Computed values

Within PBE, Zn4S3O [P3m1] (+2% (0001) biaxial strain, out-of-plane dimension fixed) is found to have a calculated smallest direct gap of 0.920 eV.
Mg3Zn3SSe5 [Cm] (+0.75% (001) biaxial strain) was studied in HSE06@PBE, where its calculated smallest direct gap equals 2.633 eV.
Zr3Si5C8 [P3m1] was studied in RPBE, where its calculated smallest direct gap equals 0.896 eV.
Within GW (G0W0@PBE), TlNaCl2 [P4/mmm] is found to have a calculated smallest direct gap of 4.941 eV.
Within PBE, HfZrSi2O8 [C222] is found to have a calculated smallest direct gap of 3.618 eV.
Within HSE06@PBE, BaPbZr2O6 [P4/mmm] is found to have a calculated smallest direct gap of 4.904 eV.
InAlP2 [P-4m2] was studied in GW (G0W0@PBE), where its calculated smallest direct gap equals 2.307 eV. In the lab, Al0.5In0.5P (alloy, F-43m) shows a smallest direct gap of 2.69 eV (film, 5 K).
Within HSE06@PBE, α-cristobalite silicon(IV) oxide (-1% (100) biaxial strain) is found to have a calculated smallest direct gap of 7.444 eV. As measured, unstrained SiO2 (P42/mnm) has an optical gap of 8.75 eV (single crystal, 290 K, optical absorption threshold).
PIN [P4/mmm] was studied in PBE0@PBE, where its calculated smallest direct gap equals 3.961 eV.
GaAlSb2 [P3m1] was studied in PBE0@PBE, where its calculated smallest direct gap equals 1.580 eV.
Within HSE06@PBE, Mg4Se3Te [P3m1] (uniaxial strain ∥ [1-100]: +1.6%) is found to have a calculated smallest direct gap of 2.420 eV.
SrCaHf2O6 [Fm-3m] was studied in HSE06, where its calculated smallest direct gap equals 5.341 eV.
W2SSe3 [P-3m1] was studied in HSE06@PBE, where its calculated smallest direct gap equals 2.070 eV.
Within HSEsol, Ga3AlAs4 [P3m1] (pressure: 4 GPa) is found to have a calculated smallest direct gap of 1.476 eV. Experimentally, Ga0.75Al0.25As (alloy, F-43m) has a band gap of 1.81 eV (film, 300 K, direct, reflectivity).
Within PBE, diniobium pentoxide [Pbam] is found to have a calculated smallest direct gap of 2.659 eV. In the lab, Nb2O5 (orthorhombic, Pbam) shows a band gap of 3.5 eV.
Within AM05, paraelectric caesium dihydrogen phosphate (uniaxial strain ∥ [001]: -1.5%) is found to have a calculated smallest direct gap of 5.575 eV.
Within PBE+D3(BJ), InGaN2 [P3m1] (-1% (0001) biaxial strain) is found to have a calculated smallest direct gap of 0.346 eV. When In0.5Ga0.5N (alloy, wurtzite, P63mc) is measured, the band gap is 1.75 eV (film, 295 K, optical absorption).
A-type lanthanum sesquioxide was studied in r2SCAN+D4, where its calculated smallest direct gap equals 4.344 eV. As measured, La2O3 (C-form, Ia-3) has an optical gap of 5.6 eV (film, onset of strong absorption, UV absorption edge).
InGaPAs [P3m1] (uniaxial strain ∥ [0001]: -2%) was studied in HSE06@PBE, where its calculated smallest direct gap equals 0.788 eV.
zinc telluride [P63mc] was studied in HSE06@PBE, where its calculated smallest direct gap equals 1.912 eV. When ZnTe (zinc blende, F-43m) is measured, the band gap is 2.25 eV.
Within GW (G0W0@PBE), In2ScAlN4 [P3m1] (lattice parameters set to In2GaAlN4 values) is found to have a calculated smallest direct gap of 1.632 eV.
Within RPBE, GeSi11 [Cm] is found to have a calculated smallest direct gap of 0.740 eV.
zirconium triselenide [P21/m] (uniaxial strain ∥ [010]: +2%) was studied in rVV10, where its calculated smallest direct gap equals 0.784 eV.
Within HSE06, SnSi5C6 [Cm] is found to have a calculated smallest direct gap of 3.487 eV.
Within PBEsol, γ-Si3N4 [Fd-3m] (-1.5% biaxial strain in the (001) plane) is found to have a calculated smallest direct gap of 3.237 eV. Experimentally, unstrained Si3N4 (cubic spinel, Fd-3m) has a band gap of 4.8 eV (powder, soft X-ray absorption and emission spectroscopy).
Within PBE+D3(BJ), W3MoSe8 [Imm2] (+1% biaxial strain in the (001) plane, other dimensions held) is found to have a calculated smallest direct gap of 1.210 eV.
SrCaO2 [R-3m] (-2.4% uniaxial strain along [0001]) was studied in PBEsol, where its calculated smallest direct gap equals 3.492 eV.
zirconium(IV) iodide [P-43m] was studied in GW (G0W0@PBE), where its calculated smallest direct gap equals 4.671 eV.
Within r2SCAN, ZrTi3O8 [C2/m] (+2% (001) biaxial strain) is found to have a calculated smallest direct gap of 2.356 eV.
Within GW (G0W0@PBE), carbon [Fd-3m] (uniaxial strain ∥ [001]: +3%) is found to have a calculated smallest direct gap of 7.023 eV. In experiments on unstrained C (diamond, Fd-3m), the smallest direct gap is 7.3 eV (298 K).
ScPb2TaO6 [Pmm2] was studied in LDA, where its calculated smallest direct gap equals 2.657 eV.
Within PBE+D3, HgZn3S4 [Pm] (at 4.5 GPa) is found to have a calculated smallest direct gap of 1.494 eV.